Computed values

compound	space group	theory	result
LiTlAs₂O₆	P3̄, trigonal	r2SCAN+rVV10	shear modulus of elasticity 36 GPa; Young's modulus E 90 GPa
ZnIn$_{2}$Se$_{4}$	I$\bar{4}$	a Pourbaix diagram (r2SCAN+rVV10, with tabulated energies of ions and oxides)	max. dissolved or volatilized atom fraction (O and H not counted, pH 1, E = −0.7 to 0.7 V) 100 %; V(O-containing solid products)/V(parent) at maximum ΔG$_{pbx}$ over −0.7 to 0.7 V, pH 1 0.0; maximum aqueous decomposition free energy ΔG$_{pbx}$ between −0.7 and 0.7 V at pH 1 0.81 eV per atom
Ni$_{3}$CdH	Pm$\bar{3}$m	DFT (r2SCAN)	mass per unit volume 9.32 g/cm^3; formation energy with respect to competing phases 50 meV/atom; cohesive energy 3.44 eV per atom; density of states at the Fermi energy 0.89 per eV per atom
TlFeSe2	C2/m	hybrid DFT (HSE06)	calculated lowest direct bandgap 1.92 eV